Computed values

strained cells' levels (r²SCAN, without spin-orbit coupling) run on tetragonal chalcocite (Cu₂S), temperature: 600, bands: hse06, carriers: holes, doping: 19 finished: valence-band deformation potential = 2.6 eV
r2SCAN meta-GGA run on YAlGe (space group P6₃/mmc, No. 194) finished: calculated band gap = 0.0 eV
r2SCAN meta-GGA run on Ba₂ZrTiO₆ (space group Fm3̄m, No. 225) finished: volume = 14 Å^3/atom
r2SCAN meta-GGA run on CoNiBe2 (space group P4/mmm), (110) surface, no spin finished: specific surface energy = 3.0 J/m2
r²SCAN+rVV10 run on PtGe2S2 (space group R-3) finished: calculated band gap = 0.0 eV
r²SCAN+U run on LaBiAl₂Mo₂O₁₂ (space group Pc, No. 7) finished: compression modulus = 122 GPa
HSE06 hybrid DFT run on Rb₃Y₂ScSe₃S₃ (space group C2/m, No. 12) finished: calculated band gap = 2.5 eV
r²SCAN+rVV10 run on GaAlSe₃ (space group Cc, No. 9) finished: net magnetization = 0.0 μB/atom
r2SCAN meta-GGA run on MgCoRhS₄ (space group Imma, No. 74), (001) facet, nonmagnetic calculation finished: specific surface energy = 0.9 J/m2
r²SCAN+rVV10 run on KTlIn2TeSe3 (space group C2) finished: net magnetization = 0.0 μB/atom
r2SCAN meta-GGA run on Ti₂Nb₅B (space group Cmcm, No. 63) finished: density ρ = 7.37 g cm⁻³, energy relative to competing phases = 44 meV/atom, cohesive energy (E_coh) = 6.15 eV per atom, electronic DOS g(EF) = 1.28 per eV per atom
TASK run on Ba₃Au₃InO₆ (space group R3̄m, No. 166) finished: calculated direct–fundamental bandgap difference (TASK) = 0.25 eV
r2SCAN meta-GGA run on RhBO₃ (space group P6₃22, No. 182), (101̄2) facet finished: E_vac − E_VBM = 5.8 eV
r²SCAN+U run on Ni₁₁O₁₂ (space group P3₁12, No. 151) finished: density ρ = 6.49 g cm⁻³, energy relative to competing phases = 54 meV/atom
r²SCAN+U run on Cr5O12 (space group P21/c) finished: volume = 14 Å^3/atom
r²SCAN linear response, Monte Carlo run on L10 FePd, transition: Curie finished: Curie point from linear-response theory = 1002 K; vs lab value: Curie temperature = 757 K
Boltzmann equation in r²SCAN run on CaOs₂O₆ (space group P4₂/mnm, No. 136), temperature: 300, grain: 50 (remark: without scattering by spins) finished: orientation-averaged phonon thermal conductivity at room temperature from r²SCAN Boltzmann transport calculations = 19.09 W/m-K, lowest principal lattice thermal conductivity at room temperature from the phonon Boltzmann equation with r2SCAN force constants = 19.06 W/m-K, κL anisotropy (max/min) at room temperature from the r²SCAN phonon BTE = 1.00, r2SCAN orientationally averaged lattice thermal conductivity κ_lat for 50 nm grains at room temperature = 8.3 W/m-K
phonons alone in r²SCAN, at 300 K run on Zr₂CBr₂ MXene, spin-orbit: if heavy finished: r2SCAN electron-phonon resistivity at room temperature, SOC-corrected where applicable = 52.44 μΩ·cm, electron mean free path at room temperature = 16.6 nm
HSE06 hybrid DFT run on PbLuCuSe2S (space group Pnma) finished: calculated direct gap Eg^dir = 2.24 eV, calculated SOC-corrected band gap = 1.67 eV, density ρ = 7.54 g cm⁻³, energy relative to competing phases = 23 meV/atom
HSE06+D3 run on MoS₂ (space group P6₃/mmc, No. 194) finished: net magnetization = 0.0 μB/atom
r²SCAN+rVV10 run on Pt₂InBi (space group P6̄m2, No. 187) finished: compression modulus = 131 GPa
r²SCAN with independent particles and HSE06's gap, at 589 nm run on In₂WO₄ (space group P3̄m1, No. 164) finished: double refraction at 589 nm (if that is longer than the direct-gap wavelength) = 0.156, real part of the refractive index at 589 nm (provided the direct gap exceeds the photon energy) = 2.29
r2SCAN meta-GGA run on Rb2K4O (space group P21/m), (10-1) surface (remark: perhaps lowered by a distortion) finished: specific surface energy = 0.1 J/m2
r2SCAN meta-GGA run on LiGaO₂ (space group P2₁2₁2₁, No. 19) finished: ΔHf = -2.2 eV per atom
r2SCAN meta-GGA run on NiPtS₂ (space group P4₂/m, No. 84) finished: r2SCAN phonon thermal conductivity in the a direction at room temperature from Boltzmann transport theory = 21.55 W/m-K, lattice thermal cond. κ_latt ∥ b (T = 300 K, r2SCAN, Boltzmann eq.) = 21.55 W/m-K, lattice thermal conductivity along the c axis at room temperature (BTE, r2SCAN) = 27.18 W/m-K, MFP below which phonons contribute 50% of κ_lat at room temperature (r²SCAN, BTE) = 195.0 nm, κL (avg., isotopically pure, 300 K, r2SCAN-BTE) = 24.10 W/m-K, τ_4ph⁻¹/τ_tot⁻¹ for heat-carrying modes (r2SCAN-BTE, T = 300 K) = 9.0 %
r²SCAN+rVV10 run on TaAu₂ (space group P6/mmm, No. 191) finished: ΔHf = -0.1 eV per atom
HSE06 hybrid DFT run on RuSeS (space group P2₁3, No. 198) finished: calculated direct gap Eg^dir = 2.00 eV, calculated SOC-corrected band gap = 1.61 eV, density ρ = 7.34 g cm⁻³, energy relative to competing phases = 20 meV/atom
r2SCAN meta-GGA run on CsRb5BaSi8O20 (space group Cm) finished: volume = 17 Å^3/atom
r2SCAN meta-GGA run on CaNiCo₂O₆ (space group Cmcm, No. 63) finished: ΔHf = -1.7 eV per atom
r2SCAN meta-GGA run on full-Heusler Rh₂MnSn (remark: the magnetic order is undecided) finished: net magnetization = 0.0 μB/atom; vs lab value: saturation moment per atom = 0.775 μB (L2_1)
r2SCAN meta-GGA run on Be₃Si₆H₈F₆ (space group C2, No. 5) finished: volume = 16 Å^3/atom
r2SCAN meta-GGA run on Tb₅YN₄ (space group P3̄m1, No. 164) finished: compression modulus = 100 GPa